As measured, Mg2Pb (Fm-3m) has a volume of 26.62 Å³/atom (diffraction). According to PET-OMAD-S (machine-learned potential), Mg2Pb (space group Fm-3m) has an average volume per atom of 26.5 Å^3/atom. At the PET-OMat-S (machine-learned potential) level, gamma-MoC (space group P-6m2, No. 187) (-1.5% uniaxial strain parallel to [11-20]) shows an average volume per atom of 10.3 Å^3/atom. When Ti (P63/mmc) at ambient pressure is measured, the volume is 17.66 Å³/atom (diffraction). According to PBEsol, α-Ti (space group P63/mmc) (at 9 GPa) has an average volume per atom of 15.6 Å^3/atom. In the lab, HfN (Fm-3m) shows a volume of 11.53 Å³/atom (diffraction). At the LDA level, rock-salt HfN (space group Fm-3m) shows an average volume per atom of 11.1 Å^3/atom. When unstrained ZnO (P63mc) is measured, the volume is 11.90 Å³/atom (298 K, diffraction). According to Tersoff (force field), ZnO (-0.8% isotropic strain within the (0001) plane) has an average volume per atom of 11.7 Å^3/atom. At the PET-MAD-S 1.6 (machine-learned potential) level, zinc blende AlP (+1.2% isotropic strain within the (001) plane) shows an average volume per atom of 20.8 Å^3/atom. When MgAg (Pm-3m) is measured, the volume is 17.64 Å³/atom (diffraction). At the PBE level, B2 MgAg shows an average volume per atom of 18.5 Å^3/atom. According to PBEsol, TiZr2N3 (space group I4/mmm) has an average volume per atom of 11.1 Å^3/atom.